Simulation summary

Compound, Symmetry, Theory, Remark, Energy of formation [eV per atom], measured
Ir2Rh, P4/mmm, MACE-MPA-0 (machine-learned potential), -, -0.01, -
SrCaHfBiO6, Cm, r2SCAN meta-GGA, -, -2.80, -
TiCo2Al2, R3m, PET-OMat-S (machine-learned potential), -, -0.18, -
Ni2In3Au5Ag2, Imm2, DFT (PBEsol), -, -0.10, -
Y3Pt2Ni, P4/mmm, MACE-MPA-0 (machine-learned potential), -, -0.92, -
Sn2Si4CGe5, R3, r2SCAN meta-GGA, -, 0.24, -
Cu3SbS4, P-43m, AM05, doubtful: it includes the strain energy of another functional's geometry, -0.18, "Cu3SbS4 (I-42m): formation enthalpy -248 kJ/mol (powder, 298 K, EMF)"
Ni10Al2Se3S, Amm2, SevenNet-l3i5 (machine-learned potential), doubtful: it includes the strain energy of another functional's geometry, -0.44, -
Li4BaBi2, R-3m, DFT (PBEsol), -, -0.71, -
BaGe3, I4/mmm, r2SCAN meta-GGA, -, -0.33, -
Ba4Bi2S, I4/mmm, r2SCAN+SOC, -, -1.44, -
YMn2B2, I4/mmm, DFT (PBEsol), -, -0.41, -
Pb6S2TeSe3, C2, DFT (PBEsol), -, -0.49, -
VPt2S4Te2, C2/m, MACE-MPA-0 (machine-learned potential), doubtful: it includes the strain energy of another functional's geometry, -0.35, -
Cd3Zn2Te4Se, Cm, DFT (PBEsol), -, -0.41, -
PdPtSi4, Fdd2, rev-vdW-DF2, doubtful: it includes the strain energy of another functional's geometry, -0.29, -
Nb8Mo6FeNi, Fmmm, MACE-MPA-0 (machine-learned potential), -, -0.10, -
Sr2CuO3, Immm, r2SCAN meta-GGA, -, -2.34, -
Nb2PdSi2, P4/mbm, DFT (PBEsol), -, -0.68, -
CaCu3, R-3m, r2SCAN meta-GGA, -, -0.07, -
Ir3RuO8, R-3, r2SCAN meta-GGA, -, -0.94, -
Zr2TaSe5Te, Cm, rev-vdW-DF2, doubtful: it includes the strain energy of another functional's geometry, -1.11, -
Ti6CuRhPt4, I4/mmm, BLYP, doubtful: it includes the strain energy of another functional's geometry, -0.72, -
Hf2Co2Au, P4/mbm, DFT (PBEsol), -, -0.46, -